triclinic disilver dimolybdate
functional: r2SCAN+U
calculated band gap: 2.1 eV
measured: band gap 2.63 eV (diffuse reflectance)

Rb2LiAsO4 (Cmc21), (010) surface
functional: r2SCAN
surface energy σ: 0.2 J/m²

FeIr8 (I4/mmm)
functional: r2SCAN
magnetic moment per atom: 0.2 μB per atom

tetragonal AgCd$_{2}$InSe$_{4}$ (#121)
functional: r2SCAN+rVV10
ρ: 5.66 g cm⁻³
energy relative to competing phases: 1 meV/atom
energy of cohesion: 3.02 eV atom⁻¹

orthorhombic CaO$_{3}$Pt (#63)
functional: r2SCAN
ρ: 8.23 g cm⁻³
energy relative to competing phases: -16 meV/atom
energy of cohesion: 5.05 eV atom⁻¹

cubic Cu$_{6}$InO$_{8}$ (#225), transition: Curie
functional: r2SCAN
magnetic energy difference E$_{disordered}$ − E$_{ordered}$: 16 meV per spin
retention of local moment size upon spin disordering: 101 %
pressure change on spin disordering: 0.1 GPa

Ti5Tc4Cu (P4/mmm)
functional: r2SCAN
magnetic moment per atom: 0.0 μB per atom

tetragonal AlFe$_{2}$Ni$_{5}$ (#123)
functional: r2SCAN
calculated band gap: 0.0 eV

4H-barium ruthenium trioxide (#194)
functional: r2SCAN
formation energy from the elements: -2.0 eV atom⁻¹

trigonal BaMgO$_{2}$ (#152)
functional: diffusion Monte Carlo on cohesion (with LDA's fixed nodes)
diffusion Monte Carlo cohesive energy: 5.02 eV atom⁻¹

tetragonal FeNb$_{4}$P (#124), (211) surface, treated as non-magnetic
functional: PBEsol
work function Φ: 4.3 eV

hexagonal Co$_{4}$MnTh (#187), (20$\bar{2}$1) surface
functional: r2SCAN
surface energy σ: 2.0 J/m²

C14 TiZn$_{2}$ (#194)
functional: PBEsol
max. atomic moment: 0.85 μB
μ$_{0M}$: 0.30 T
absolute value of the spin polarization at E$_{F}$: 39 %
energy of the lowest non-ferromagnetic order relative to the ferromagnetic state: 23 meV per magnetic atom

CaMgSi (P4/nmm)
functional: r2SCAN
magnetic moment per atom: 0.0 μB per atom

monoclinic Ag$_{2}$BrI$_{3}$ (#11)
functional: a photovoltaic cell's simulation (drift-diffusion, with HSE06's gap and AMSET on r2SCAN's bands)
PCE under a 638 nm laser: 25.8 %
fill factor under 638 nm laser illumination: 71 %
I$_{sc}$ per watt of incident laser power at 638 nm: 485 mA/W
PV cell open circuit voltage under laser light (λ = 638 nm): 0.75 V

orthorhombic AsNbNi (#62)
functional: r2SCAN, from the Fermi surface
average plasma frequency: 2.10 eV

orthorhombic K$_{2}$MoS$_{4}$ (dipotassium tetrathiomolybdate) (#62)
functional: r2SCAN+rVV10
shear modulus μ: 11 GPa
E-modulus: 27 GPa

rhombohedral CuF$_{6}$Ta (#148)
functional: r2SCAN+rVV10
calculated band gap: 1.3 eV

9R-BaMnO3 (R-3m)
functional: r2SCAN+U
max. atomic moment: 2.57 μB
μ$_{0M}$: 0.00 T
energy of the lowest non-ferromagnetic order relative to the ferromagnetic state: -64 meV per magnetic atom
measured: BaMnO3 (hexagonal, P63/mmc): ordered moment 3 μB (for Mn, 1.8 K)

hexagonal Mn$_{5}$Si$_{3}$ (#193), (10$\bar{1}$2) surface
functional: r2SCAN
work function Φ: 4.4 eV

zinc-blende CdS (F-43m)
functional: the RPA on formation and cohesion (on r2SCAN's orbitals)
cohesive energy in the random-phase approximation: 2.65 eV atom⁻¹
ΔE$_{f}$^RPA: -0.779 eV atom⁻¹
measured: formation enthalpy -147.6 kJ/mol (powder, 298 K, oxide melt drop solution calorimetry); CdS (P63mc): cohesive energy 538 kJ/mol (heats of formation)

monoclinic HAsO$_{3}$ (arsenenic acid) (#14), (100) surface
functional: r2SCAN+rVV10
E$_{vac}$ − E$_{VBM}$: 9.4 eV

olivine-type lithium cobalt arsenate
functional: r2SCAN+U
magnetic moment per atom: 0.0 μB per atom

orthorhombic Cl$_{5}$Cs$_{3}$Li$_{2}$ (#44)
functional: r2SCAN+rVV10
magnetic moment per atom: 0.0 μB per atom